DFT results

Within PBEsol, GaCoHf(10-10) surface (space group No. 189) (11.9-Å-thick slab) is found to have a N(E) within ~0.2 eV of EF of 0.737 states/eV per atom.
Within PBE, a neutral H interstitial (H_i) in rock-salt thallium monobromide (32-atom supercell) is found to have a total spin magnetic moment of the cell of 1 μ_B and a maximum local spin moment of 0.117 μ_B.
The (001) face of LiAlO2 (lithium aluminium oxide) (space group No. 92) (9.4-Å-thick slab) was studied in r²SCAN (remark: doubtful: it includes the strain energy of another functional's geometry), where its E_surf equals 1.83 J/m2.
The (10-10) face of SiC (carborundum) (space group No. 194) (9.9-Å-thick slab) was studied in PBE+D3, where its E_vac − EF equals 5.98 eV. In experiments on SiC (phase not stated), the work function is 3.5 eV (apparent (Richardson) work function, thermionic emission).
A freestanding sheet of SnSSe (space group No. 8) (1 monolayer) was studied in r2SCAN+D3(BJ), where its calculated band gap equals 1.24 eV. When SnSSe (alloy, P-3m1) is measured, the band gap is 1.59 eV (nanostructure, diffuse reflectance).
ordered RuNiSi0.5Ge0.5(11-20) surface (space group No. 156) (6.2-Å-thick slab) was studied in PBE, where its E_surf equals 1.57 J/m2.
The (010) surface of monoclinic ZrO2 (space group P21/c) (10.4 Å film) was studied in LDA, where its E_surf equals 2.79 J/m2. In experiments on ZrO2 (monoclinic, P21/c), the mean surface energy is 1.9 J/m² (surface enthalpy, derived from calorimetric data).
Within PBEsol, In3YN4 (space group No. 166) is found to have a cell volume per atom of 13.0 Å³/atom.
cubic perovskite RbMgF3 (space group No. 221) was studied in PBE+D3, where its cell volume per atom equals 14.1 Å³/atom.
Within PBEsol, a neutral F interstitial in In2AlP3 (space group P3m1) (24-atom cell, from the pure elements) (remark: doubtful: it includes the strain energy of another functional's geometry) is found to have a ΔEf of -2.61 eV.
Within rev-vdW-DF2, Ta substituting for Th in ThSc3As4 (space group Pm-3m) (1 in 4) (remark: doubtful: it includes the strain energy of another functional's geometry) is found to have a substitutional energy of 1.39 eV.
Within r²SCAN, ordered CdS0.75Te0.25(11-20) surface (space group No. 166) (5.8-Å-thick slab) is found to have a N(E) within ~0.2 eV of EF of 0.352 states/eV per atom.
Within LDA, ordered GaP0.5As0.5 (space group No. 6) is found to have a calculated maximum bandgap in the neighbourhood of the Fermi energy of 0.832 eV and a calculated HOMO-LUMO energy gap ΔEHL of 0.832 eV. In the lab, GaP0.5As0.5 (alloy, F-43m) shows a band gap of 2.05 eV.
Mn2CuAuIn8 (space group P422) was studied in PET-OMat-S (machine-learned potential) (remark: not the ground state), where its B0 equals 71 GPa.
Within HSE06@PBE, a freestanding sheet of ordered WS0.5Se1.5 (space group No. 12) (1 monolayer) is found to have a calculated Eg (direct) of 2.174 eV.
Na (elemental sodium) (space group No. 229) was studied in r²SCAN, where its cell volume per atom equals 37.3 Å³/atom. In the lab, Na (Im-3m) shows a volume of 37.71 Å³/atom (5 K, diffraction).